Calculated properties

| Crystal | Symmetry | System | observed | Method | Result |
|---|---|---|---|---|---|
| LiBaPb3B3N6 | #166 | - | - | HSE | calculated smallest direct gap 2.027 eV |
| plutonium | #70 | biaxially strained by +3.6% in the (010) plane, cell otherwise fixed | - | TASK | density of states within about 0.2 eV of the Fermi level 2.155 states/eV per atom; mean Fermi velocity 2.509 10⁵ m/s |
| ordered CdSe0.5Te0.5 | #156 | - | - | HSE | calculated smallest direct gap 1.040 eV |
| C26H16O2 | #14 | - | volume = 10.26 Å³/atom (296 K, diffraction) | PET-OMat-S+D3(BJ) (machine-learned potential) | volume 10 Å³/atom |
| TiVSi | #129 | - | - | GGA-PBEsol | energy of formation -0.7 eV/atom |
| C3HBrTe3 | #14 | at p = 4 GPa | - | HSE06+D3(BJ) | calculated smallest direct gap 1.407 eV |
| Mo3GaC2 | #194 | constrained to the Cr3GaC2 lattice | - | HISS | density of states within about 0.4 eV of the Fermi level 0.496 states/eV per atom |
| MgLaAu2Zn2 | #12 | - | - | HSE | calculated band gap 0.0 eV |
| C22H24S2 | #2 | at p = 1.5 GPa | - | HSE06+D3 | calculated smallest direct gap 3.402 eV |
| NpCuNO | P4/nmm | - | - | GGA-PBEsol | volume 11 Å³/atom |
| RbGeBi | P63mc | - | - | PET-OMAD-S (machine-learned potential) | volume 36 Å³/atom |
| LaIrH6 | #166 | constrained to the LaCrH6 lattice | - | r²SCAN | shear modulus (Hill average) 42.18 GPa; Young's modulus (Hill average) 105.2 GPa; elastic constant C11 144.8 GPa; elastic constant C12 38.42 GPa; elastic constant C13 37.06 GPa; elastic constant C33 113.4 GPa |